DFT results

We ran HSE06 on rhombohedral BaSr2Al4O9 (barium strontium aluminum oxide) (R-3m) and found that its calculated E_g is 5.2 eV.
When tetragonal HfFeNiSi2 (hafnium iron nickel silicide) (I-4m2) (-2.4% strain along the [001] axis, no transverse cell relaxation) is calculated with N12-SX, the calculated E_g is 0.0 eV.
We ran PBEsol on orthorhombic NbZrTa2Si2 (niobium zirconium tantalum silicide) (Fmm2) (in the HfZrTa2Si2 lattice) and found that its calculated E_g is 0.0 eV.
When LaGe2 (I41/amd) (on the lattice of LaSi2) is calculated with PBEsol, the calculated E_g is 0.0 eV. In the lab, unstrained LaGe2 (ThSi2 type (tI12), I41/amd) shows a band gap of 0 eV (a metal, no gap).
When tetragonal CuCd2GaSe4 (copper cadmium gallium selenide) (I-42m) (in the CuHg2GaSe4 lattice) is calculated with GW (G₀W₀@r2SCAN), the calculated E_g is 0.7 eV.
We ran HSEsol+SOC on 2H-TaS2 (P63/mmc) (+3% uniaxial strain along [1-100]) and found that its calculated E_g is 0.0 eV.
We ran PBEsol on monoclinic Mg2Ge2As3P (C2) and found that its calculated E_g is 0.9 eV.
When orthorhombic Mg2GeZnO4 (Pmm2) (in the Mg2SnZnO4 lattice) is calculated with HSE06, the calculated E_g is 2.4 eV.
We ran TPSS on monoclinic Li2AlRhO4 (lithium aluminum rhodium oxide) (P2/m) and found that its calculated E_g is 1.8 eV.
When CdZnSSe (P3m1) is calculated with DSH, the calculated E_g is 2.3 eV. When Cd0.5Zn0.5S0.5Se0.5 (wurtzite, P63mc) is measured, the band gap is 2.45 eV (film, 300 K, optical transmission).
When tetragonal K2MoOBr5 (I4mm) is calculated with HSE06, the calculated E_g is 2.4 eV.
We ran PBEsol on tetragonal intermetallic W4Cr (I4/m) and found that its calculated E_g is 0.0 eV.
When Cd6S3Se2Te (C2/m) is calculated with SCAN, the calculated E_g is 0.0 eV.
We ran vdW-DF3-opt2 on orthorhombic intermetallic V3Cr2W7 (Immm) and found that its calculated E_g is 0.0 eV.
When orthorhombic intermetallic NbPt (Amm2) (uniaxial [001] strain of +0.5%) is calculated with r2SCAN+SOC, the calculated E_g is 0.0 eV. In the lab, unstrained NbPt (phase not stated) shows a band gap of 0 eV (a metal, no gap).
When rhombohedral Sr2AsCl (R-3m) is calculated with HSE06, the calculated E_g is 2.0 eV.